Calculations on ScIr$_{3}$Si$_{7}$ [R-3c, rhombohedral] with r²SCAN (remark: metallic, and in good metals electrons carry most of the heat) yield a bulk-to-shear modulus ratio of 1.53, a speed of longitudinal sound waves of 6.61 km s⁻¹, a sound velocity v$_{T}$ (shear mode) of 3.91 km s⁻¹, a Debye velocity of 4.33 km s⁻¹, a Debye temp. of 525 K and a lower limit of lattice thermal conductivity of 1.3 W m⁻¹ K⁻¹. Calculations on YSc$_{2}$Zn [Immm, orthorhombic] with r²SCAN (remark: metallic, and in good metals electrons carry most of the heat) yield a bulk-to-shear modulus ratio of 1.46, a speed of longitudinal sound waves of 5.17 km s⁻¹, a sound velocity v$_{T}$ (shear mode) of 3.09 km s⁻¹, a Debye velocity of 3.42 km s⁻¹, a Debye temp. of 354 K and a lower limit of lattice thermal conductivity of 0.76 W m⁻¹ K⁻¹. Calculations on ZrRhGa$_{5}$ [P4/mmm, tetragonal] with r²SCAN (remark: metallic, and in good metals electrons carry most of the heat) yield a bulk-to-shear modulus ratio of 2.25, a speed of longitudinal sound waves of 4.98 km s⁻¹, a sound velocity v$_{T}$ (shear mode) of 2.63 km s⁻¹, a Debye velocity of 2.94 km s⁻¹, a Debye temp. of 341 K and a lower limit of lattice thermal conductivity of 0.87 W m⁻¹ K⁻¹. With r²SCAN, we obtain for BaSnO3 [P21/c] a bulk-to-shear modulus ratio of 2.08, a speed of longitudinal sound waves of 5.10 km s⁻¹, a sound velocity v$_{T}$ (shear mode) of 2.76 km s⁻¹, a Debye velocity of 3.08 km s⁻¹, a Debye temp. of 371 K and a lower limit of lattice thermal conductivity of 0.97 W m⁻¹ K⁻¹. When BaSnO3 (Pm-3m) is measured, the longitudinal speed of sound is 6.373 km/s (polycrystal, 95% dense, ultrasonic pulse-echo), the transverse speed of sound is 3814 m/s, or 3.814 km/s (ceramic, 95% dense, ultrasonic pulse-echo) and the Debye temperature is 522 K (polycrystal, 95% dense, from elastic constants, ultrasonic pulse-echo sound speeds). With r2SCAN+rVV10, we obtain for PdSnS$_{3}$ [C2/m, monoclinic] a bulk-to-shear modulus ratio of 2.14, a speed of longitudinal sound waves of 3.21 km s⁻¹, a sound velocity v$_{T}$ (shear mode) of 1.72 km s⁻¹, a Debye velocity of 1.93 km s⁻¹, a Debye temp. of 201 K and a lower limit of lattice thermal conductivity of 0.45 W m⁻¹ K⁻¹. Calculations on Ca2PtIn6 [P-3m1] with r²SCAN (remark: metallic, and in good metals electrons carry most of the heat) yield a bulk-to-shear modulus ratio of 3.85, a speed of longitudinal sound waves of 3.27 km s⁻¹, a sound velocity v$_{T}$ (shear mode) of 1.44 km s⁻¹, a Debye velocity of 1.62 km s⁻¹, a Debye temp. of 166 K and a lower limit of lattice thermal conductivity of 0.40 W m⁻¹ K⁻¹. With r²SCAN, we obtain for Nb3MoGa2C2 [P3m1] (remark: metallic, and in good metals electrons carry most of the heat) a bulk-to-shear modulus ratio of 1.76, a speed of longitudinal sound waves of 6.55 km s⁻¹, a sound velocity v$_{T}$ (shear mode) of 3.73 km s⁻¹, a Debye velocity of 4.14 km s⁻¹, a Debye temp. of 510 K and a lower limit of lattice thermal conductivity of 1.3 W m⁻¹ K⁻¹. Calculations on HfTa$_{2}$Se$_{4}$S$_{2}$ [Pm, monoclinic] with r2SCAN+rVV10 (remark: metallic, and in good metals electrons carry most of the heat) yield a bulk-to-shear modulus ratio of 1.83, a speed of longitudinal sound waves of 3.22 km s⁻¹, a sound velocity v$_{T}$ (shear mode) of 1.81 km s⁻¹, a Debye velocity of 2.02 km s⁻¹, a Debye temp. of 213 K and a lower limit of lattice thermal conductivity of 0.48 W m⁻¹ K⁻¹. Calculations on Ag$_{4}$Sn [I4/m, tetragonal] with r²SCAN (remark: metallic, and in good metals electrons carry most of the heat) yield a bulk-to-shear modulus ratio of 4.05, a speed of longitudinal sound waves of 3.52 km s⁻¹, a sound velocity v$_{T}$ (shear mode) of 1.52 km s⁻¹, a Debye velocity of 1.71 km s⁻¹, a Debye temp. of 193 K and a lower limit of lattice thermal conductivity of 0.52 W m⁻¹ K⁻¹. With r²SCAN, we obtain for Pd$_{2}$Ag$_{2}$Ga$_{7}$ [C2/m, monoclinic] (remark: metallic, and in good metals electrons carry most of the heat) a bulk-to-shear modulus ratio of 3.44, a speed of longitudinal sound waves of 3.98 km s⁻¹, a sound velocity v$_{T}$ (shear mode) of 1.82 km s⁻¹, a Debye velocity of 2.05 km s⁻¹, a Debye temp. of 240 K and a lower limit of lattice thermal conductivity of 0.65 W m⁻¹ K⁻¹. Calculations on bismuth arsenide [R3m, rhombohedral] with r2SCAN+rVV10 yield a bulk-to-shear modulus ratio of 1.75, a speed of longitudinal sound waves of 3.08 km s⁻¹, a sound velocity v$_{T}$ (shear mode) of 1.76 km s⁻¹, a Debye velocity of 1.95 km s⁻¹, a Debye temp. of 192 K and a lower limit of lattice thermal conductivity of 0.40 W m⁻¹ K⁻¹. Calculations on BaMg$_{2}$ZnSi [I4mm, tetragonal] with r²SCAN (remark: metallic, and in good metals electrons carry most of the heat) yield a bulk-to-shear modulus ratio of 1.32, a speed of longitudinal sound waves of 4.92 km s⁻¹, a sound velocity v$_{T}$ (shear mode) of 3.02 km s⁻¹, a Debye velocity of 3.33 km s⁻¹, a Debye temp. of 340 K and a lower limit of lattice thermal conductivity of 0.72 W m⁻¹ K⁻¹. With r²SCAN, we obtain for Sc$_{6}$Se$_{2}$S$_{3}$ [C2/m, monoclinic] (remark: metallic, and in good metals electrons carry most of the heat) a bulk-to-shear modulus ratio of 1.93, a speed of longitudinal sound waves of 6.05 km s⁻¹, a sound velocity v$_{T}$ (shear mode) of 3.34 km s⁻¹, a Debye velocity of 3.73 km s⁻¹, a Debye temp. of 410 K and a lower limit of lattice thermal conductivity of 0.97 W m⁻¹ K⁻¹. With r²SCAN, we obtain for BaHfP2 [R-3m] (remark: metallic, and in good metals electrons carry most of the heat) a bulk-to-shear modulus ratio of 1.58, a speed of longitudinal sound waves of 4.71 km s⁻¹, a sound velocity v$_{T}$ (shear mode) of 2.76 km s⁻¹, a Debye velocity of 3.06 km s⁻¹, a Debye temp. of 313 K and a lower limit of lattice thermal conductivity of 0.67 W m⁻¹ K⁻¹. With r²SCAN, we obtain for Rb(H$_{2}$SO$_{4}$)(HSO$_{4}$) [P2$_{1}$/c, monoclinic] a bulk-to-shear modulus ratio of 2.05, a speed of longitudinal sound waves of 3.20 km s⁻¹, a sound velocity v$_{T}$ (shear mode) of 1.74 km s⁻¹, a Debye velocity of 1.94 km s⁻¹, a Debye temp. of 247 K and a lower limit of lattice thermal conductivity of 0.68 W m⁻¹ K⁻¹. Calculations on TbCr$_{6}$Ge$_{6}$ [Amm2, orthorhombic] with r²SCAN (remark: metallic, and in good metals electrons carry most of the heat) yield a bulk-to-shear modulus ratio of 1.05, a speed of longitudinal sound waves of 5.07 km s⁻¹, a sound velocity v$_{T}$ (shear mode) of 3.28 km s⁻¹, a Debye velocity of 3.60 km s⁻¹, a Debye temp. of 427 K and a lower limit of lattice thermal conductivity of 1.0 W m⁻¹ K⁻¹. With r²SCAN, we obtain for ordered LaMg$_{0.5}$Zn$_{1.5}$Ag$_{2}$ [P-4m2, tetragonal] (remark: metallic, and in good metals electrons carry most of the heat) a bulk-to-shear modulus ratio of 4.34, a speed of longitudinal sound waves of 3.54 km s⁻¹, a sound velocity v$_{T}$ (shear mode) of 1.49 km s⁻¹, a Debye velocity of 1.68 km s⁻¹, a Debye temp. of 180 K and a lower limit of lattice thermal conductivity of 0.47 W m⁻¹ K⁻¹. Calculations on Cs$_{2}$NaMn(CN)$_{6}$ [P2$_{1}$/c, monoclinic] with r²SCAN yield a bulk-to-shear modulus ratio of 2.81, a speed of longitudinal sound waves of 3.37 km s⁻¹, a sound velocity v$_{T}$ (shear mode) of 1.66 km s⁻¹, a Debye velocity of 1.86 km s⁻¹, a Debye temp. of 204 K and a lower limit of lattice thermal conductivity of 0.50 W m⁻¹ K⁻¹. Calculations on BaMg$_{9}$Zn$_{3}$ [C2/m, monoclinic] with r²SCAN (remark: metallic, and in good metals electrons carry most of the heat) yield a bulk-to-shear modulus ratio of 1.47, a speed of longitudinal sound waves of 4.95 km s⁻¹, a sound velocity v$_{T}$ (shear mode) of 2.96 km s⁻¹, a Debye velocity of 3.27 km s⁻¹, a Debye temp. of 346 K and a lower limit of lattice thermal conductivity of 0.76 W m⁻¹ K⁻¹. Calculations on TlV$_{5}$S$_{8}$ [Cm, monoclinic] with r²SCAN yield a bulk-to-shear modulus ratio of 1.63, a speed of longitudinal sound waves of 5.10 km s⁻¹, a sound velocity v$_{T}$ (shear mode) of 2.96 km s⁻¹, a Debye velocity of 3.29 km s⁻¹, a Debye temp. of 371 K and a lower limit of lattice thermal conductivity of 0.88 W m⁻¹ K⁻¹. With r2SCAN+U, we obtain for CrMoF$_{6}$ [R-3, rhombohedral] a bulk-to-shear modulus ratio of 1.06, a speed of longitudinal sound waves of 4.16 km s⁻¹, a sound velocity v$_{T}$ (shear mode) of 2.69 km s⁻¹, a Debye velocity of 2.96 km s⁻¹, a Debye temp. of 376 K and a lower limit of lattice thermal conductivity of 0.97 W m⁻¹ K⁻¹. With r²SCAN, we obtain for Fe$_{2}$Sb$_{3}$Te [Pm, monoclinic] (remark: metallic, and in good metals electrons carry most of the heat) a bulk-to-shear modulus ratio of 1.19, a speed of longitudinal sound waves of 4.27 km s⁻¹, a sound velocity v$_{T}$ (shear mode) of 2.69 km s⁻¹, a Debye velocity of 2.96 km s⁻¹, a Debye temp. of 319 K and a lower limit of lattice thermal conductivity of 0.70 W m⁻¹ K⁻¹. With r²SCAN, we obtain for KScH$_{2}$As$_{2}$O$_{8}$ [C2/c, monoclinic] a bulk-to-shear modulus ratio of 1.85, a speed of longitudinal sound waves of 5.14 km s⁻¹, a sound velocity v$_{T}$ (shear mode) of 2.88 km s⁻¹, a Debye velocity of 3.21 km s⁻¹, a Debye temp. of 398 K and a lower limit of lattice thermal conductivity of 1.1 W m⁻¹ K⁻¹. Calculations on La$_{7}$GaBi$_{2}$N$_{2}$ [I4/mmm, tetragonal] with r2SCAN+rVV10 (remark: metallic, and in good metals electrons carry most of the heat) yield a bulk-to-shear modulus ratio of 1.95, a speed of longitudinal sound waves of 3.81 km s⁻¹, a sound velocity v$_{T}$ (shear mode) of 2.10 km s⁻¹, a Debye velocity of 2.34 km s⁻¹, a Debye temp. of 230 K and a lower limit of lattice thermal conductivity of 0.48 W m⁻¹ K⁻¹. Calculations on Ni$_{3}$AuSn$_{6}$ [R-3m, rhombohedral] with r²SCAN (remark: metallic, and in good metals electrons carry most of the heat) yield a bulk-to-shear modulus ratio of 2.30, a speed of longitudinal sound waves of 4.10 km s⁻¹, a sound velocity v$_{T}$ (shear mode) of 2.15 km s⁻¹, a Debye velocity of 2.40 km s⁻¹, a Debye temp. of 264 K and a lower limit of lattice thermal conductivity of 0.64 W m⁻¹ K⁻¹. Calculations on cubic potassium hexabromotellurate [Fm-3m, cubic] with r2SCAN+rVV10 yield a bulk-to-shear modulus ratio of 2.08, a speed of longitudinal sound waves of 2.74 km s⁻¹, a sound velocity v$_{T}$ (shear mode) of 1.48 km s⁻¹, a Debye velocity of 1.65 km s⁻¹, a Debye temp. of 153 K and a lower limit of lattice thermal conductivity of 0.31 W m⁻¹ K⁻¹. Calculations on ZrNi$_{4}$Rh [F-43m, cubic] with r²SCAN (remark: metallic, and in good metals electrons carry most of the heat) yield a bulk-to-shear modulus ratio of 2.01, a speed of longitudinal sound waves of 6.08 km s⁻¹, a sound velocity v$_{T}$ (shear mode) of 3.32 km s⁻¹, a Debye velocity of 3.70 km s⁻¹, a Debye temp. of 474 K and a lower limit of lattice thermal conductivity of 1.3 W m⁻¹ K⁻¹. With r²SCAN, we obtain for BaPdSnGe$_{2}$ [I4mm, tetragonal] (remark: metallic, and in good metals electrons carry most of the heat) a bulk-to-shear modulus ratio of 2.15, a speed of longitudinal sound waves of 4.00 km s⁻¹, a sound velocity v$_{T}$ (shear mode) of 2.14 km s⁻¹, a Debye velocity of 2.39 km s⁻¹, a Debye temp. of 248 K and a lower limit of lattice thermal conductivity of 0.56 W m⁻¹ K⁻¹. With r2SCAN+rVV10, we obtain for indium dibromide [Pnna, orthorhombic] a bulk-to-shear modulus ratio of 2.74, a speed of longitudinal sound waves of 2.29 km s⁻¹, a sound velocity v$_{T}$ (shear mode) of 1.14 km s⁻¹, a Debye velocity of 1.28 km s⁻¹, a Debye temp. of 117 K and a lower limit of lattice thermal conductivity of 0.24 W m⁻¹ K⁻¹. Calculations on Cs3Cr2I9 [P63/mmc] with r2SCAN+U+rVV10 yield a bulk-to-shear modulus ratio of 1.93, a speed of longitudinal sound waves of 2.18 km s⁻¹, a sound velocity v$_{T}$ (shear mode) of 1.21 km s⁻¹, a Debye velocity of 1.34 km s⁻¹, a Debye temp. of 117 K and a lower limit of lattice thermal conductivity of 0.22 W m⁻¹ K⁻¹. With r²SCAN, we obtain for MgPd$_{6}$Cu [P4/mmm, tetragonal] (remark: metallic, and in good metals electrons carry most of the heat) a bulk-to-shear modulus ratio of 3.68, a speed of longitudinal sound waves of 4.60 km s⁻¹, a sound velocity v$_{T}$ (shear mode) of 2.05 km s⁻¹, a Debye velocity of 2.31 km s⁻¹, a Debye temp. of 282 K and a lower limit of lattice thermal conductivity of 0.81 W m⁻¹ K⁻¹. With r²SCAN, we obtain for Sr3MoN4 [C2/c] a bulk-to-shear modulus ratio of 2.46, a speed of longitudinal sound waves of 4.99 km s⁻¹, a sound velocity v$_{T}$ (shear mode) of 2.56 km s⁻¹, a Debye velocity of 2.87 km s⁻¹, a Debye temp. of 321 K and a lower limit of lattice thermal conductivity of 0.80 W m⁻¹ K⁻¹.